First-principles data

HfTi<sub>3</sub> [Imm2] was studied in DFT-PBEsol, where its formation energy from the elements equals 0.03 eV/atom.
Cu<sub>2</sub>HfP<sub>2</sub>(0001) surface [P-3m1] (t<sub>film</sub> = 18.3 Å) was studied in DFT-r2SCAN (remark: doubtful: it includes the strain energy of another functional's geometry), where its γ<sub>surf</sub> equals 0.70 J/m^2.
Within DFT-PBE, the (010) surface of Zn2SO [Cm] (10.4 Å film) is found to have an electron affinity (EA) of 4.14 eV.
A (110)-oriented film of BN (about 9 Å thick, with aluminum in place of the outermost boron) was studied in DFT-PBE, where its mean nearest-neighbour distance equals 1.598 Å, its vertical distance between the top and bottom atoms equals 8.244 Å and its nearest-neighbor distance between a substituted site and the rest of the film equals 1.801 Å.
A (100)-oriented film of Ni<sub>2</sub>GeSi (about 9 Å thick, with vanadium in place of the outermost germanium) was studied in DFT-PBE, where its DOS within ~0.2 eV of E<sub>F</sub> equals 0.647 states/eV per atom, its spin polarisation in the vicinity of the Fermi level equals 42.64 % and its largest atomic spin magnetic moment equals 2.214 μB.
Heusler VMn<sub>2</sub>Al [Fm-3m] was studied in DFT-PBEsol (remark: doubtful), where its net magnetization equals 0.49 μB per atom. Experimentally, VMn2Al (Fm-3m) has a saturation moment per atom of 0.485 μB (full Heusler, 5 K, magnetisation).
Al<sub>2</sub>Cu(001) surface [Immm] (t<sub>film</sub> = 8.3 Å) was studied in r²SCAN+D3(BJ), where its calculated E<sub>g</sub> equals 0.00 eV. In experiments on bulk Al2Cu (Al2Cu type, I4/mcm), the band gap is 0 eV (a metal, no gap).
Mg<sub>3</sub>ZnO<sub>4</sub>(11-20) surface [R-3m] (t<sub>film</sub> = 4.5 Å) was studied in vdW-DF-C09 (remark: doubtful: it includes the strain energy of another functional's geometry), where its γ<sub>surf</sub> equals 2.65 J/m^2.
A two-dimensional crystal of MnI<sub>2</sub> [P-3m1] (2 ML) was studied in DFT (LDA) (remark: not the ground state), where its largest atomic spin magnetic moment equals 4.217 μB.
GeSb<sub>2</sub>Se<sub>4</sub> [R3m] was studied in rev-vdW-DF2, where its mean atomic volume equals 26.0 Å^3/atom.
Within PBE+D3(BJ), a two-dimensional crystal of TiBr<sub>3</sub> [P-1] (2 ML) is found to have a net magnetization of 0.25 μB per atom.
Within PET-OMAD-S (machine-learned potential), BiVO4 [P4/nbm] is found to have a single-crystal elastic constant C44 of 57.22 GPa, an isotropic Poisson ratio (VRH) of 0.336, a longitudinal acoustic velocity (polycrystalline average) of 5.149 km s⁻¹, a polycrystalline transverse sound velocity of 2.560 km s⁻¹ and a Debye temperature (elastic) of 368.8 K.
Ga<sub>4</sub>As<sub>3</sub>P [P-43m] was studied in DFT-PBE, where its lattice parameter a equals 5.686 Å, its calculated density equals 4.830 g/cm³, its mean nearest-neighbour distance equals 2.439 Å and its average nearest-neighbor distance around As (CN = 4) equals 2.478 Å.
SnGe3Si12 [Cm] was studied in DFT (LDA), where its calculated HOMO-LUMO energy gap ΔE<sub>HL</sub> equals 0.163 eV.
Within DFT (LDA), a two-dimensional crystal of Hg<sub>2</sub>SiO<sub>4</sub> [Fddd] (layer count 1) is found to have an electron affinity (EA) of 4.00 eV.
Within GFN1-xTB (tight binding), SnSi2Ge3 [Cmc21] is found to have a shear modulus (VRH average) of 32.40 GPa, a VRH Young's modulus of 85.07 GPa, a highest Γ-point phonon frequency of the simulation cell of 351.0 cm^-1, a ΔE<sub>mix</sub> vs. P63mc SiGe and P63mc SnGe of -45.50 meV per atom, an isotropic Poisson ratio (VRH) of 0.313 and a Vickers hardness H<sub>V</sub> from an empirical formula of 4.893 GPa.
D03-ordered Fe<sub>3</sub>Al(110) surface (t<sub>film</sub> = 6.1 Å) was studied in DFT-PBE, where its net magnetization equals 1.73 μB per atom.
Within DFT-PBE, baddeleyite-type TiO<sub>2</sub>(001) surface [P2<sub>1</sub>/c] (t<sub>film</sub> = 10.0 Å) is found to have a mean nearest-neighbour distance of 1.842 Å, a geometric slab thickness excluding atomic radii of 9.490 Å and a shortest interatomic distance of 1.778 Å.
corundum-type Ga<sub>2</sub>O<sub>3</sub>(0001) surface (t<sub>film</sub> = 6.8 Å) was studied in PBE+D3(BJ), where its valence band maximum below the vacuum level equals 7.08 eV.
Within DFT-r2SCAN, Ge<sub>In</sub> in InP (on 1 of 27 sublattice sites) (remark: doubtful) is found to have a substitution energy E<sub>sub</sub> of 1.49 eV.
Within LAK, 6R-CaGe<sub>2</sub> (remark: doubtful: it includes the strain energy of another functional's geometry) is found to have a formation energy from the elements of -0.41 eV/atom.
Within DFT-PBE, TaTiGe<sub>2</sub>Si<sub>2</sub> [F222] is found to have a mean atomic volume of 15.5 Å^3/atom.
hcp Ni [P63/mmc] was studied in DFT-PBE (remark: doubtful), where its mean magnitude of the group velocity on the Fermi surface equals 1.948 10⁵ m/s.
spinel Ge<sub>3</sub>N<sub>4</sub> was studied in vdW-DF-C09, where its calculated E<sub>g</sub> equals 2.11 eV.